DFT results

PBE predicts that ZrTiO4 (space group Pmn21) (+3% [100] uniaxial strain) has a theoretical smallest direct gap of 3.284 eV. Experiment gives unstrained ZrTiO4 (alloy, Pbcn) a band gap of 3.65 eV (diffuse reflectance at room temperature). PBEsol predicts that LiLaSnP2 (space group Pmmm) has a lattice constant a of 4.030 Å, a lattice constant b of 4.058 Å, a lattice constant c of 6.252 Å, a density of 5.303 g/cm³ and a mean distance to the nearest neighbour of 2.663 Å. PBE predicts that LiCu3In2 (space group P-3m1) has a density of states within about 0.4 eV of the Fermi level of 0.375 states/eV per atom. PET-OMAD-S (machine-learned potential) gives ScInN2 (space group R-3m) a bulk modulus of 178 GPa.